First-principles data

According to PET-OMat-S (machine-learned potential), monoclinic Cd₃S₂Te (space group Cm) (+3% (001) biaxial strain) has a volume per atom of 30 Å³/atom.
According to rVV10, monoclinic C₄H₈N₂OS (space group P2₁/c) (at a pressure of 4 GPa) (remark: doubtful: the cell isn't fully relaxed) has a volume per atom of 8 Å³/atom. As measured, C4H8N2OS (P21/c) at ambient pressure has a volume of 10.29 Å³/atom (298 K, diffraction).
According to PET-MAD-S 1.6 (machine-learned potential), trigonal PdAs₂O₆ (space group P3̄1m) (+1% (101̄0) biaxial strain) has a volume per atom of 11 Å³/atom.
According to HSE06, tetragonal B₂PAs (space group I4̄2d) has a volume per atom of 12 Å³/atom.
At the PBEsol level, TaTi2Mo13 (space group P4/mmm) shows a volume per atom of 15 Å³/atom.
According to LDA, rhombohedral ordered In₀.₅Ga₀.₅Se₀.₅Te₀.₅ (space group R3m) has a volume per atom of 29 Å³/atom.
At the MACE-MPA-0 (machine-learned potential) level, rhombohedral Sc₂CoVO₆ (space group R3) shows a volume per atom of 11 Å³/atom.
At the PET-OMat-S (machine-learned potential) level, cubic GeTe (space group Fm3̄m) (at a pressure of 2 GPa) shows a volume per atom of 26 Å³/atom. Experiment gives GeTe (Fm-3m) at ambient pressure a volume of 27.27 Å³/atom (diffraction).